Simulation summary

CrMnTe₂ in R3m, No. 160 | MACE-MPA-0 (machine-learned potential) | average volume per atom 31.9 Å³/atom
Zr₁₀SiAsSb₆ in P3̄1m, No. 162 | LDA | average volume per atom 20.1 Å³/atom
orthorhombic CsPbBr3 in Pnma | PBE | average volume per atom 40.3 Å³/atom; vs lab value: volume 39.83 Å³/atom (diffraction)
Cs₂GeF₆ in Fm3̄m, No. 225 | PBEsol | average volume per atom 19.6 Å³/atom; vs lab value: volume 20.18 Å³/atom (diffraction)
InGaAl2Sb4 in I-42m | PBEsol | average volume per atom 30.3 Å³/atom
Ga₃AlB₂P₆ in Cm, No. 8 | PBE | average volume per atom 17.5 Å³/atom
BeBrCl in Ima2, No. 46 | PBE+D3(BJ) | average volume per atom 24.4 Å³/atom
RhPt in R3̄m, No. 166 | PET-OMat-S (machine-learned potential) | average volume per atom 14.8 Å³/atom